DFT results

ZrHfPb2O6 (Pmm2); PBE (remark: doubtful); directionally averaged hole effective mass (harmonic mean) 0.611 m₀
PdCo3 (Imm2), -2.4% (010) biaxial strain; PBEsol; magnetic moment 1.4 μ_B/atom
NbMoN2 (P4/mmm); PBE; DOS near EF (about ±0.2 eV) 0.609 states/eV per atom
Ru2HoGe2 (I4/mmm); r2SCAN; magnetic moment 0.7 μ_B/atom
tetragonal barium titanate, +2% (110) biaxial strain; MACE-MPA-0+D3(BJ) (machine-learned potential); V/N 13 Å³ per atom; vs experimental value: unstrained BaTiO3 (P4mm): volume 12.86 Å³/atom (diffraction)
Cu2CaGe2 (I4/mmm); WC; formation enthalpy -0.4 eV atom⁻¹
SnMg2SiAs4 (I-4); rev-vdW-DF2; V/N 26 Å³ per atom
hexagonal yttrium orthoaluminate; PBEsol; relative energy vs. the I4/mcm polymorph 87.82 meV/atom